Task: estimate the GGA-PBEsol result for InLiO (P4/mmm, tetragonal).
Answer: density of states within about 0.2 eV of the Fermi level 0.163 states/eV per atom and mean Fermi velocity 7.409 10⁵ m/s

Q: What does GGA-PBEsol give for the (111) surface of Au (Fm-3m) (16.5 Å film)?
A: The density of states within about 0.2 eV of the Fermi level is 0.302 states/eV per atom.

Task: estimate the GGA-PBEsol result for a (010) slab of AuLa (Cmcm, orthorhombic) (22.7 Å film).
Answer: density of states within about 0.2 eV of the Fermi level 0.868 states/eV per atom

Task: estimate the r2SCAN+D3(BJ)+SOC result for Ge<sub>2</sub>Ru<sub>2</sub>Th (I4/mmm, tetragonal).
Answer: density of states within about 0.2 eV of the Fermi level 0.446 states/eV per atom

Q: What does GGA-PBE give for the (001) surface of MnP-type VAs (Pnma) (6.3 Å film)?
A: The density of states within about 0.2 eV of the Fermi level is 0.850 states/eV per atom.

Q: What does GGA-PBE give for the (010) surface of NaY2ScS4 (C2/m) (7.7 Å film)?
A: The density of states within about 0.2 eV of the Fermi level is 0.456 states/eV per atom.

Q: What does LDA give for a (111) slab of IrSn<sub>2</sub> (Fm-3m, cubic) (3.7 Å film)?
A: The density of states within about 0.2 eV of the Fermi level is 0.412 states/eV per atom.

Task: estimate the GGA-PBEsol result for the (001) surface of fcc La (Fm-3m) (15.4 Å film).
Answer: density of states within about 0.2 eV of the Fermi level 1.556 states/eV per atom

Task: estimate the GGA-PBEsol result for the (110) surface of IrMn (P4/mmm) (3.7 Å film).
Answer: density of states within about 0.2 eV of the Fermi level 1.464 states/eV per atom and spin polarisation near the Fermi level 25.48 %

Task: estimate the RPBE result for a (111) slab of Ir<sub>3</sub>Nb (Pm-3m, cubic) (9.1 Å film).
Answer: density of states within about 0.2 eV of the Fermi level 0.823 states/eV per atom

Q: What does LDA (VWN) give for a sheet of TiSnSe4 (P2/m) (1 layer)?
A: The density of states within about 0.2 eV of the Fermi level is 0.222 states/eV per atom.

Q: What does GGA-PBE give for a (100) slab of CaSi<sub>2</sub>Zn<sub>2</sub> (Imm2, orthorhombic) (4.1 Å film) (remark: doubtful)?
A: The density of states within about 0.2 eV of the Fermi level is 0.342 states/eV per atom.

Task: estimate the LDA result for a sheet of BiMoN3 (P4mm) (2 layers).
Answer: density of states within about 0.2 eV of the Fermi level 0.423 states/eV per atom

Q: What does GGA-PBE give for AuInSeTe (R3m, rhombohedral) (remark: doubtful)?
A: The density of states within about 0.2 eV of the Fermi level is 0.234 states/eV per atom and the mean Fermi velocity is 4.270 10⁵ m/s.

Q: What does GGA-PBEsol give for a (11-20) slab of PW (P-6m2, hexagonal) (6.4 Å film)?
A: The density of states within about 0.2 eV of the Fermi level is 0.579 states/eV per atom.

Task: estimate the r2SCAN+D3(BJ) result for a sheet of CuSnO2 (P4mm) (3 layers) (remark: doubtful).
Answer: density of states within about 0.2 eV of the Fermi level 0.320 states/eV per atom

Task: estimate the GGA-PBEsol result for a (110) slab of CuSn<sub>4</sub> (Ccce, orthorhombic) (5.6 Å film) (remark: doubtful).
Answer: density of states within about 0.2 eV of the Fermi level 0.418 states/eV per atom

Q: What does LDA give for a (11-20) slab of ordered Ta<sub>0.5</sub>Nb<sub>0.5</sub>N (P-6m2, hexagonal) (5.9 Å film)?
A: The density of states within about 0.2 eV of the Fermi level is 0.645 states/eV per atom.

Task: estimate the GGA-PBE result for a (100) slab of O<sub>4</sub>TiV (Pmn2<sub>1</sub>, orthorhombic) (5.8 Å film).
Answer: density of states within about 0.2 eV of the Fermi level 0.235 states/eV per atom, spin polarisation near the Fermi level 98.25 % and largest spin moment on one atom 0.792 μB

Task: estimate the GGA-PBEsol result for L10 CoPt (P4/mmm).
Answer: density of states within about 0.2 eV of the Fermi level 1.092 states/eV per atom, mean Fermi velocity 3.837 10⁵ m/s, spin polarisation near the Fermi level -62.70 % and largest spin moment on one atom 1.828 μB
Experiment gives it an ordered moment of 1.7 μB (for Co, on a powder).

Q: What does GGA-PBE give for a (100) slab of CNbTaTe (Imm2, orthorhombic) (9.6 Å film)?
A: The density of states within about 0.2 eV of the Fermi level is 0.507 states/eV per atom.

Q: What does r²SCAN give for a (001) slab of AlBMo MAB phase (6.2 Å film)?
A: The density of states within about 0.2 eV of the Fermi level is 0.656 states/eV per atom.

Task: estimate the GGA-PBE result for a (110) slab of rocksalt NZr (Fm-3m, cubic) (14.5 Å film).
Answer: density of states within about 0.2 eV of the Fermi level 0.345 states/eV per atom

Task: estimate the GGA-PBE result for the (10-10) surface of FeCo2Si6 (P-3m1) (13.0 Å film) (remark: doubtful).
Answer: density of states within about 0.2 eV of the Fermi level 0.597 states/eV per atom